Simulation summary

We ran PBEsol on cubic Cd1 S4 Zn3 (P-43m, No. 215) and found that its D_calc is 4.431 g/cm^3, its mean nearest-neighbour (NN) spacing is 2.351 angstrom, its lattice constant a is 5.470 angstrom, its average nearest-neighbor distance around Zn (CN = 4) is 2.332 angstrom and its average nearest-neighbor distance around Cd (CN = 4) is 2.488 angstrom.
When AlB2-type niobium diboride (P6/mmm, No. 191) is calculated with PBEsol, the D_calc is 6.968 g/cm^3, the mean nearest-neighbour (NN) spacing is 2.001 angstrom, the lattice constant a is 3.095 angstrom, the unit-cell edge length c is 3.290 angstrom and the avg. NN distance at the Nb site (12 neighbors) is 2.429 angstrom. Experimentally, NbB2 (P6/mmm) has a density of 7 g/cm³ (ε, hexagonal, theoretical density from lattice) and a = 3.086, c = 3.318 Å (AlB2 type).
When C15 ZrMo2 (Fd-3m, No. 227) (biaxial ε_∥ = -1.2%, (001) plane) is calculated with PBEsol, the D_calc is 8.892 g/cm^3, the mean nearest-neighbour (NN) spacing is 2.784 angstrom, the minimum first-shell coordination distance d_min of Mo is 2.630 angstrom, the longest Mo bond length in the first coordination shell is 2.666 angstrom and the out-of-plane strain ε_⊥ for the (001) orientation is 1.477 %. In the lab, unstrained ZrMo2 (C15 Laves, Fd-3m) shows a density of 8605 kg/m³ (polycrystal, theoretical density from lattice constant, XRD).
We ran PBEsol on cubic SrF2 (Fm-3m) and found that its D_calc is 4.372 g/cm^3, its mean nearest-neighbour (NN) spacing is 2.493 angstrom, its lattice constant a is 5.757 angstrom and its avg. NN distance at the Sr site (8 neighbors) is 2.493 angstrom. Measurements on it find a density of 4.24 g/cm³ (fluorite) and a = 5.78 Å.
We ran PBEsol on zinc-blende ZnSe (F-43m) (+2% biaxial strain in the (001) plane) and found that its D_calc is 5.293 g/cm^3, its mean nearest-neighbour (NN) spacing is 2.451 angstrom, its minimum first-shell coordination distance d_min of Zn is 2.451 angstrom, its longest Zn bond length in the first coordination shell is 2.451 angstrom and its out-of-plane strain ε_⊥ for the (001) orientation is -2.439 %. In experiments on unstrained ZnSe (cubic, F-43m), the density is 5.3 g/cm³.
When hexagonal As1 K1 Zn1 (P6_3/mmc, No. 194) is calculated with PBEsol, the D_calc is 3.844 g/cm^3, the mean nearest-neighbour (NN) spacing is 2.786 angstrom, the lattice constant a is 4.197 angstrom and the avg. NN distance at the As site (3 neighbors) is 2.423 angstrom. Experiment gives As1 K1 Zn1 (P63/mmc) a = 4.23, c = 10.234 Å (diffraction).
When tetragonal S1 Se1 Sr2 (P4/mmm, No. 123) is calculated with PBEsol, the D_calc is 4.200 g/cm^3, the mean nearest-neighbour (NN) spacing is 3.047 angstrom, the average nearest-neighbor distance around S (CN = 6) is 3.047 angstrom and the average nearest-neighbor distance around Se (CN = 6) is 3.047 angstrom.
When hexagonal YC2 (yttrium dicarbide) (P6/mmm, No. 191) is calculated with PBEsol, the D_calc is 6.474 g/cm^3, the mean nearest-neighbour (NN) spacing is 1.986 angstrom, the lattice constant a is 2.922 angstrom, the unit-cell edge length c is 3.916 angstrom and the avg. NN distance at the C site (3 neighbors) is 1.687 angstrom. As measured, YC2 (CaC2 type, I4/mmm) has a density of 4.528 g/cm³.
When LaIr2 (Fd-3m) is calculated with PBEsol, the D_calc is 15.59 g/cm^3, the mean nearest-neighbour (NN) spacing is 2.857 angstrom, the lattice constant a is 7.640 angstrom and the avg. NN distance at the Ir site (6 neighbors) is 2.701 angstrom. Experimentally, it has a = 7.688 Å (C15 Cu2Mg type).
When Mg2Si (Fm-3m) (-1.5% biaxial strain in the (001) plane) is calculated with r2SCAN, the D_calc is 2.060 g/cm^3, the mean nearest-neighbour (NN) spacing is 2.718 angstrom, the minimum first-shell coordination distance d_min of Si is 2.718 angstrom, the longest Si bond length in the first coordination shell is 2.718 angstrom and the out-of-plane strain ε_⊥ for the (001) orientation is 0.577 %. In experiments on unstrained Mg2Si (cubic, Fm-3m), the density is 1.99 g/cm³ (298 K).
We ran PBEsol on niccolite (nickel monoarsenide) and found that its D_calc is 8.005 g/cm^3, its mean nearest-neighbour (NN) spacing is 2.417 angstrom, its lattice constant a is 3.598 angstrom, its unit-cell edge length c is 4.945 angstrom and its avg. NN distance at the As site (6 neighbors) is 2.417 angstrom. Experiment gives NiAs (P63/mmc) a density of 7.784 g/cm³ (niccolite, specific gravity) and a = 3.609, c = 5.019 Å (niccolite).
When Cd3HgTe4 (P-43m) is calculated with PBEsol, the D_calc is 6.343 g/cm^3, the mean nearest-neighbour (NN) spacing is 2.813 angstrom, the lattice constant a is 6.499 angstrom, the average nearest-neighbor distance around Cd (CN = 4) is 2.811 angstrom and the average nearest-neighbor distance around Hg (CN = 4) is 2.821 angstrom.
We ran PBEsol on trigonal N1 Ta1 Ti1 (P3m1, No. 156) and found that its D_calc is 10.68 g/cm^3, its mean nearest-neighbour (NN) spacing is 2.107 angstrom, its lattice constant a is 3.015 angstrom, its unit-cell edge length c is 4.797 angstrom and its avg. NN distance at the Ta site (3 neighbors) is 2.158 angstrom.
We ran PBEsol on SnSi5 (I-4m2) and found that its D_calc is 4.138 g/cm^3, its mean nearest-neighbour (NN) spacing is 2.483 angstrom, its lattice constant a is 4.852 angstrom, its unit-cell edge length c is 8.833 angstrom, its average nearest-neighbor distance around Sn (CN = 6) is 2.800 angstrom and its average nearest-neighbor distance around Si (CN = 6) is 2.663 angstrom.
We ran r2SCAN on ZrSiC2 (P3m1) and found that its D_calc is 4.452 g/cm^3, its mean nearest-neighbour (NN) spacing is 1.954 angstrom, its lattice constant a is 3.378 angstrom, its unit-cell edge length c is 5.410 angstrom and its avg. NN distance at the Zr site (4 neighbors) is 2.142 angstrom.
We ran PBEsol on cubic N4 Ti1 Zr3 (Pm-3m, No. 221) and found that its D_calc is 6.941 g/cm^3, its mean nearest-neighbour (NN) spacing is 2.243 angstrom, its lattice constant a is 4.487 angstrom, its average nearest-neighbor distance around Ti (CN = 6) is 2.243 angstrom and its average nearest-neighbor distance around Zr (CN = 6) is 2.243 angstrom.
When NbMo (P21/m) is calculated with PBEsol, the D_calc is 9.624 g/cm^3, the mean nearest-neighbour (NN) spacing is 2.727 angstrom, the lattice constant a is 2.795 angstrom, the lattice parameter b is 4.502 angstrom, the unit-cell edge length c is 5.266 angstrom and the conventional-cell β is 100.4 deg.
When CsCl-type IrGa is calculated with PBEsol, the D_calc is 15.77 g/cm^3, the mean nearest-neighbour (NN) spacing is 2.616 angstrom, the lattice constant a is 3.021 angstrom and the avg. NN distance at the Ir site (8 neighbors) is 2.616 angstrom. Experiment gives it a = 3.004 Å (diffraction).
When rhombohedral Al4 P1 Sb3 (R3m, No. 160) is calculated with r2SCAN, the D_calc is 3.855 g/cm^3, the mean nearest-neighbour (NN) spacing is 2.556 angstrom, the lattice constant a is 4.246 angstrom, the unit-cell edge length c is 41.72 angstrom and the avg. NN distance at the Sb site (4 neighbors) is 2.641 angstrom.
We ran PBEsol on cubic Li3 Na5 Te4 (P-43m, No. 215) and found that its D_calc is 3.133 g/cm^3, its mean nearest-neighbour (NN) spacing is 3.005 angstrom, its lattice constant a is 6.996 angstrom, its average nearest-neighbor distance around Li (CN = 4) is 3.006 angstrom and its average nearest-neighbor distance around Na (CN = 4) is 3.045 angstrom.
When CsCl-type ScPt is calculated with PBEsol, the D_calc is 11.48 g/cm^3, the mean nearest-neighbour (NN) spacing is 2.826 angstrom, the lattice constant a is 3.263 angstrom and the avg. NN distance at the Pt site (8 neighbors) is 2.826 angstrom. In the lab, ScPt (Pm-3m) shows a = 3.27 Å (CsCl type).
We ran PBEsol on SnHfO4 (Cmmm) and found that its D_calc is 8.084 g/cm^3, its mean nearest-neighbour (NN) spacing is 2.075 angstrom, its lattice constant a is 6.780 angstrom, its lattice parameter b is 6.835 angstrom, its unit-cell edge length c is 3.202 angstrom and its avg. NN distance at the Hf site (6 neighbors) is 2.079 angstrom.
We ran PBEsol on cubic Ba4 Cl5 F3 (P-43m, No. 215) and found that its D_calc is 3.950 g/cm^3, its mean nearest-neighbour (NN) spacing is 2.964 angstrom, its lattice constant a is 6.906 angstrom, its average nearest-neighbor distance around F (CN = 4) is 2.964 angstrom and its average nearest-neighbor distance around Cl (CN = 4) is 3.007 angstrom.
When trigonal Ta2Si (ditantalum silicide) (P-3m1, No. 164) is calculated with PBEsol, the D_calc is 12.58 g/cm^3, the mean nearest-neighbour (NN) spacing is 2.550 angstrom, the lattice constant a is 3.290 angstrom, the unit-cell edge length c is 5.492 angstrom and the avg. NN distance at the Si site (6 neighbors) is 2.550 angstrom. Measurements on Ta2Si (I4/mcm) find a density of 13.554 g/cm³ (X-ray).